Computed values

compound & space group & case & measured & functional & result \\
\hline
ordered Sn$_{0.5}$Ge$_2$Si$_{0.5}$N$_4$ & C2/m & +1.2% biaxial strain in the (010) plane & - & DFT-PBE & lattice constant a 10.36 Å; lattice constant b 5.870 Å; lattice constant c 6.024 Å; density 6.077 g/cm³; mean distance to the nearest neighbour 1.960 Å; shortest distance from Sn to its first shell of neighbours 2.118 Å \\
TaWCN & Cm & +3% uniaxial strain along [010] & - & DFT-PBEsol & lattice constant a 7.559 Å; lattice constant b 3.008 Å; lattice constant c 5.013 Å; density 15.16 g/cm³; mean distance to the nearest neighbour 2.181 Å; shortest distance from W to its first shell of neighbours 2.194 Å \\
Hf5Zr5Pt6 & Amm2 & +0.5% biaxial strain in the (001) plane & - & DFT-r2SCAN & lattice constant a 5.361 Å; lattice constant b 14.32 Å; lattice constant c 8.162 Å; density 13.36 g/cm³; mean distance to the nearest neighbour 2.771 Å; shortest distance from Zr to its first shell of neighbours 2.678 Å \\
tetragonal perovskite SrRuO$_3$ & I4/mcm & - & SrRuO3 (orthorhombic perovskite, Pnma): density 6.518 g/cm³ & DFT (LDA) & lattice constant a 5.454 Å; lattice constant c 7.779 Å; density 6.795 g/cm³; mean distance to the nearest neighbour 2.062 Å; shortest distance from Ru to another atom 1.945 Å \\
ordered Sn$_{0.5}$Ge$_{2.5}$N$_4$ & Pm & - & - & DFT-r2SCAN & lattice constant a 8.122 Å; lattice constant b 3.139 Å; lattice constant c 8.208 Å; density 5.403 g/cm³; mean distance to the nearest neighbour 1.849 Å; β of the conventional cell 119.3 ° \\
1T'-TaTe$_2$ & - & -1% uniaxial strain along [100] & TaTe2 (C2/m): a = 14.76, b = 3.63, c = 9.32 Å (X-ray diffraction at room temperature, on the paper's own axes); unstrained TaTe2 (monoclinic, C2/m): density 9.4 g/cm³ (298 K) & PBE+D3(BJ) & lattice constant a 14.35 Å; lattice constant b 3.617 Å; lattice constant c 9.254 Å; density 9.624 g/cm³; mean distance to the nearest neighbour 2.738 Å; shortest distance from Ta to its first shell of neighbours 2.670 Å \\
ordered GeS$_{0.25}$Se$_{0.5}$Te$_{0.25}$ & Pm & +3.6% uniaxial strain along [100] & - & rev-vdW-DF2 & lattice constant a 4.610 Å; lattice constant b 3.871 Å; lattice constant c 10.97 Å; density 5.158 g/cm³; mean distance to the nearest neighbour 2.559 Å; shortest distance from Ge to its first shell of neighbours 2.421 Å \\
cesium potassium chromium fluoride CsK$_2$CrF$_6$ & Fm$\bar{3}$m & - & - & PBE+U & lattice constant a 9.417 Å \\
ordered CuIn$_{0.25}$Ga$_{0.75}$O$_2$ & P$\bar{3}$m1 & - & - & DFT-PBEsol & lattice constant a 3.050 Å; lattice constant c 22.96 Å; density 6.340 g/cm³; mean distance to the nearest neighbour 1.887 Å; shortest distance from O to its first shell of neighbours 1.830 Å; longest distance from O to its first shell of neighbours 2.016 Å \\
titanium vanadium molybdenum nitride TiVMoN$_3$ & P3m1 & at 4.5 GPa & - & DFT-PBE & lattice constant a 2.936 Å; lattice constant c 7.512 Å; density 7.010 g/cm³; mean distance to the nearest neighbour 2.083 Å; shortest distance from V to its first shell of neighbours 2.029 Å; longest distance from V to its first shell of neighbours 2.103 Å \\
TiGeSiO6 & P2 & -1.2% uniaxial strain along [001] & - & DFT-r2SCAN & lattice constant a 5.273 Å; lattice constant b 5.967 Å; lattice constant c 5.357 Å; density 2.723 g/cm³; mean distance to the nearest neighbour 1.675 Å; shortest distance from O to its first shell of neighbours 1.613 Å \\
cesium chromium manganese fluoride Cs$_2$CrMnF$_{10}$ & Pmc2$_1$ & - & - & PBE+U & lattice constant a 5.612 Å; lattice constant b 8.135 Å; lattice constant c 11.35 Å \\